Compound & Symmetry & Case & Theory & Remark & Result & experimental value \\
\hline
Hf2ZrTiO8 & Cmm2 & - & MACE-MPA-0+D3(BJ) (machine-learned potential) & - & V/N 12.2 A^3/atom & - \\
SrPdSn2Si & I4mm & - & DFT (PBEsol) & - & average DOS within approximately ±0.2 eV of the Fermi level 0.311 states/eV per atom; VRH shear modulus G 29.57 GPa; isotropic Young's modulus in the Voigt–Reuss–Hill (VRH) scheme 78.29 GPa; C11 102.2 GPa; C12 55.29 GPa; C13 60.29 GPa & - \\
KAsF6 & R-3 & +1.5% [0001] uniaxial strain & DFT (r2SCAN) & - & lattice parameter a 7.284 angstrom; c 7.277 angstrom; ρ_calc 3.397 g cm⁻³; mean NN distance 1.879 angstrom; shortest F–neighbor distance in the first coordination shell 1.741 angstrom; longest F bond length in the first coordination shell 1.741 angstrom & unstrained KAsF6 (R-3): a = 7.39 Å (single crystal, single-crystal XRD) \\
Pt2CoAl & P4/mmm & - & hybrid DFT (HSE06) & without LO-TO splitting & maximum zone-center phonon frequency (no LO-TO splitting) 252 cm-1 & - \\
PtNi3 & R-3m & - & DFT (PBEsol) & - & lowest zone-center optical phonon frequency (negative if imaginary) 77.86 cm-1 & - \\
TaAl2 & P4/nmm & - & DFT (r2SCAN) & - & V/N 17.5 A^3/atom & - \\
MgCaS2 & R-3m & - & vdW-DF-cx & - & computed bandgap 2.72 eV & - \\
Ca2Al3 & Immm & - & hybrid DFT (HSE06) & - & lowest zone-center optical phonon frequency (negative if imaginary) 88.50 cm-1 & - \\